Simulation summary

crystal & space group & system & experiment & method & remark & result \\
\hline
cubic BAs & F-43m & - & - & PBEsol & - & mean electron mass 0.30 electron masses \\
K4ClF3 & Pm-3m & - & - & LAK & doubtful: it includes the strain energy of another functional's geometry & energy of mixing from KCl and KF in the Fm-3m structure 120.4 meV/atom \\
stishovite (silicon dioxide) & - & under 2.5 GPa & SiO2 (P42/mnm) at ambient pressure: optical gap = 8.75 eV (single crystal, 290 K, optical absorption threshold) & PBEsol & - & computed band gap 5.45 eV \\
cubic niobium(IV) carbide & - & +1% isotropic strain within the (001) plane & - & PBE & - & resistivity times mean free path, ρλ (in the basal plane) 7.297 10⁻¹⁶ Ω m²; resistivity times mean free path, ρλ (along c) 7.318 10⁻¹⁶ Ω m²; energy relative to the unstrained cell 4.921 meV/atom; mean in-plane stress, positive in tension 6.973 GPa \\
ordered ZnS0.5Te0.5 & P3m1 & under biaxial strain of -3% in the (0001) plane, other dimensions fixed & - & HSE06@PBE & - & computed smallest direct gap 1.080 eV \\
ordered Hf0.75Ti0.25B2 & P6/mmm & - & - & PBEsol & - & elastic constant C33 470.8 GPa; elastic constant C44 272.6 GPa; highest zone-centre vibration of the computed cell 869.3 cm⁻¹; energy of mixing from TiB2 and HfB2 in the P6/mmm structure 17.41 meV/atom; Poisson's ratio (Hill average) 0.133; longitudinal speed of sound in a polycrystal 7.857 km/s \\
rock salt lanthanum monosulfide & Fm-3m & +3% isotropic strain within the (001) plane & unstrained LaS (Fm-3m): volume = 24.24 Å³/atom (diffraction) & RPBE & - & volume 27.7 Å³ per atom \\
AlYO3 & P3m1 & - & AlYO3 (perovskite, Pnma): formation enthalpy = -1813.4 kJ/mol (298 K) & PBEsol & - & energy of formation -3.11 eV per atom \\